When Mg3Nb6O11 (P-3m1, trigonal) is calculated with DD-RSH-CAM with spin-orbit coupling, the calculated band gap is 1.49 eV.
When pyrochlore yttrium dititanate is calculated with evGW0, the calculated band gap is 5.26 eV.
When Li4WO5 (I4, tetragonal) is calculated with HSE06, the calculated band gap is 4.76 eV. In experiments on Li4WO5 (P-1), the optical gap is 4.12 eV (powder, absorption onset in UV-Vis diffuse reflectance).
We ran evGW0 on Ti4SnO10 (P-1, triclinic) and found that its calculated band gap is 3.90 eV.
We ran HSE06 on barium copper tin sulfide (P3121, trigonal) and found that its calculated band gap is 1.60 eV. In experiments on BaCu2SnS4 (P3121), the band gap is 1.96 eV (powder, 295 K, diffuse reflectance).
We ran DD-r2SCANH with spin-orbit coupling on tellurium pentoxide (P21, monoclinic) and found that its calculated band gap is 4.09 eV.
We ran HSE06 on CaGa4O7 (C2/c) and found that its calculated band gap is 4.52 eV.
We ran HSE06 on AuAsO4 (C2/c, monoclinic) and found that its calculated band gap is 3.72 eV.
When LiSc(CN2)2 (Pbcn, orthorhombic) is calculated with HSE06, the calculated band gap is 4.14 eV.
When anti-Ruddlesden-Popper Sr4P2O (I4/mmm) is calculated with DD-r2SCANH with spin-orbit coupling, the calculated band gap is 2.32 eV.
When Sr4Zr3O10 (Pbca, orthorhombic) is calculated with HSE06, the calculated band gap is 5.31 eV.
We ran HSE06 on Cs2PtC2 (P-3m1, trigonal) and found that its calculated band gap is 1.93 eV.
We ran r2SCAN on Cu8Al (I4/mmm, tetragonal) and found that its calculated band gap is 0.00 eV.
When RaNb2O6 (Pbam) is calculated with HSE06, the calculated band gap is 4.05 eV.
We ran HSE06 on orthorhombic Sr2Ge (Pnma) and found that its calculated band gap is 0.79 eV.
When BaPbSi2O6 (P21, monoclinic) is calculated with HSE06, the calculated band gap is 4.88 eV.
We ran r2SCAN+rVV10 on InSnF3 (Cm, monoclinic) and found that its calculated band gap is 1.99 eV.
We ran r2SCAN+rVV10 on Na2CdS2 (Ibam, orthorhombic) and found that its calculated band gap is 2.25 eV.
When holmium manganite (Pnma, orthorhombic) is calculated with HSE06 (remark: 4f levels left out), the calculated band gap is 2.63 eV. In experiments on HoMnO3 (P63cm), the optical gap is 1.35 eV (powder, absorption edge).
When Sc3CuO (Cmcm, orthorhombic) is calculated with r2SCAN, the calculated band gap is 0.00 eV.
When Sb2Se2S (R-3m, rhombohedral) is calculated with HSE06, the calculated band gap is 0.13 eV. Experiment gives Sb2Se2S (alloy, Pnma) a band gap of 1.25 eV (nanostructure, optical absorption).
When GdHCl2 (P21/m, monoclinic) is calculated with HSE06, the calculated band gap is 4.45 eV.
We ran HSE06 on Ti2Sn3O10 (Cmm2, orthorhombic) and found that its calculated band gap is 3.59 eV.
When Dy2Be2GeO7 (P-421m) is calculated with HSE06 (remark: 4f levels left out), the calculated band gap is 6.31 eV.